Q: What does HSE06 hybrid DFT give for Cu4Ni [I4/mmm]?
A: The calculated band gap is 0.00 eV.
Measurements on Cu0.8Ni0.2 (alloy) find a band gap of 0 eV (metallic, no gap).

Task: estimate the DFT-LDA result for NbCo3B2 [P6/mmm, No. 191].
Answer: density of states within about 0.2 eV of the Fermi level 0.507 states/eV per atom

Q: What does SCAN+rVV10 give for PbHg2Se2Te [P3m1, No. 156]?
A: The energy of formation is -0.17 eV per atom.

Task: estimate the DFT (PBEsol) result for Co7Al [Fm-3m, No. 225] (-0.8% (001) biaxial strain).
Answer: net moment 1.20 μB per atom

Task: estimate the MS1 result for Mg2SiGeP2As2 [C2, No. 5] (C2 ordered phase, 67% dissimilar pairs).
Answer: calculated band gap 1.80 eV

Q: What does DFT (PBEsol) give for Cu3Si [Fm-3m, No. 225]?
A: The volume is 11.6 Å³ per atom.

Task: estimate the WC result for BaPt3B [P4mm, No. 99].
Answer: density of states within about 0.2 eV of the Fermi level 0.448 states/eV per atom

Q: What does HSE06 hybrid DFT give for LuTaN2 [P6_3/mmc, No. 194] (remark: doubtful: it includes the strain energy of another functional's geometry)?
A: The energy of formation is -1.64 eV per atom.

Q: What does rVV10 give for Zr2SSe3 [Pmm2, No. 25]?
A: The volume is 25.3 Å³ per atom.

Task: estimate the PBEsol+DMFT result for In2MnZnF6 [Fm-3m, No. 225].
Answer: largest lasting moment of a d shell in the paramagnet 4.904 μB and largest instantaneous moment of a d shell 4.914 μB

Task: estimate the HSE06 hybrid DFT result for Sn6CSe2 [C2/m, No. 12].
Answer: calculated band gap 0.00 eV

Task: estimate the HSE06+D3(BJ) result for SbCl5 [P2_1/c, No. 14] (under 3 GPa pressure).
Answer: calculated smallest direct gap 2.942 eV and hole mass (harmonic mean over directions) 2.066 m_e

Q: What does MACE-MPA-0 (machine-learned potential) give for Li5SbO4 [C2/m, No. 12]?
A: The lowest optical phonon at the zone centre (negative if imaginary) is -211.6 cm⁻¹.

Q: What does r²SCAN+D3(BJ) give for triclinic NbS3 (-1.6% (001) biaxial strain)?
A: The calculated smallest direct gap is 0.816 eV.
When unstrained NbS3 (type II, P21/m) is measured, the band gap is 0.38 eV (Peierls gap 2Δ of the charge-density-wave state).

Task: estimate the optB88-vdW result for cubic perovskite BaNbO3 [Pm-3m] (at 6 GPa).
Answer: density of states within about 0.2 eV of the Fermi level 0.246 states/eV per atom

Q: What does HSE06 hybrid DFT give for Na3PuO4 [Fmmm, No. 69] (+3.6% (001) biaxial strain)?
A: The net moment is 0.38 μB per atom.

Task: estimate the HSE06 hybrid DFT result for CaRuPb2O6 [R-3, No. 148] (uniaxially strained by +1.5% along [1-100]).
Answer: net moment 0.20 μB per atom

Task: estimate the AM05 result for SrAg6As2 [P4/mmm, No. 123] (under 12 GPa pressure).
Answer: density of states within about 0.2 eV of the Fermi level 0.335 states/eV per atom

Task: estimate the DFT-LDA result for O'3-NaNiO2 ((001) biaxial strain, ε∥ = +1.5%, ε⊥ = 0).
Answer: density of states within about 0.2 eV of the Fermi level 0.358 states/eV per atom, mean Fermi velocity 1.432 10⁵ m/s, spin polarisation near the Fermi level 91.79 %, largest spin moment on one atom 0.689 μB, energy relative to the unstrained cell 4.914 meV/atom and mean in-plane stress, positive in tension 5.467 GPa
Measurements on unstrained NaNiO2 (monoclinic Jahn-Teller distorted layered structure, C2/m) find an ordered moment of 1 μB (powder, for Ni, neutron diffraction).

Task: estimate the DFT-LDA result for Ta2MoCoIr2Si3 [Amm2, No. 38].
Answer: calculated band gap 0.00 eV

Task: estimate the r2SCAN meta-GGA result for Li2MgCl4 [Cmmm, No. 65].
Answer: volume 19.2 Å³ per atom

Task: estimate the r2SCAN meta-GGA result for NbWCu2Al4 [C222] (C222 order).
Answer: energy of formation -0.11 eV per atom

Q: What does PET-OMat-S (machine-learned potential) give for MgCu4In [F-43m, No. 216]?
A: The volume is 14.6 Å³ per atom.

Task: estimate the r2SCAN meta-GGA result for cubic LaTiO3 [Pm-3m] (at 4 GPa).
Answer: lattice constant a 3.910 Å, density 6.523 g/cm³, mean distance to the nearest neighbour 2.117 Å, shortest distance from O to its first shell of neighbours 1.955 Å, longest distance from O to its first shell of neighbours 1.955 Å and change in volume -1.986 %
Experiment gives LaTiO3 (Pm-3m) at ambient pressure a = 3.92 Å (diffraction).

Q: What does HSE06 hybrid DFT give for La4As2SSe2 [C2/m, No. 12]?
A: The calculated band gap is 0.00 eV.

Task: estimate the PET-OMat-S+D3(BJ) (machine-learned potential) result for Hg3ZnS2Se2 [Cmm2, No. 35] (remark: without LO-TO splitting).
Answer: top optical phonon 277 cm⁻¹

Task: estimate the DFT (PBEsol) result for CaLaAg [I4mm, No. 107] (lattice fixed to that of CaLaZn).
Answer: mean distance to the nearest neighbour 3.138 Å and mean distance from the Ag site to its 8 nearest neighbours 3.150 Å

Q: What does HSE06+D3(BJ) give for TaO2 [R-3m, No. 166]?
A: The energy of formation is -2.23 eV per atom.

Task: estimate the r²SCAN-L result for MgZn3Se3Te [Amm2, No. 38].
Answer: hole mass (harmonic mean over directions) 0.300 m_e

Q: What does PBEsol+DMFT give for beta-Nb2C [P-31m]?
A: The largest lasting moment of a d shell in the paramagnet is 0.000 μB, the largest instantaneous moment of a d shell is 1.691 μB and the mass enhancement of the quasiparticles is 1.086.

Task: estimate the r2SCAN meta-GGA result for HfCuPb [Pnma, No. 62] (+2% (100) biaxial strain).
Answer: lattice constant a 6.754 Å, lattice constant b 4.080 Å, lattice constant c 8.622 Å, density 12.56 g/cm³, mean distance to the nearest neighbour 2.708 Å and shortest distance from Hf to its first shell of neighbours 2.778 Å

Task: estimate the HSE06 hybrid DFT result for Nb10W [C2/m] (remark: doubtful: the cells may differ in a second way, such as a distortion that only some of them made, so their differences needn't come from the stated change).
Answer: density of states within about 0.4 eV of the Fermi level 1.096 states/eV per atom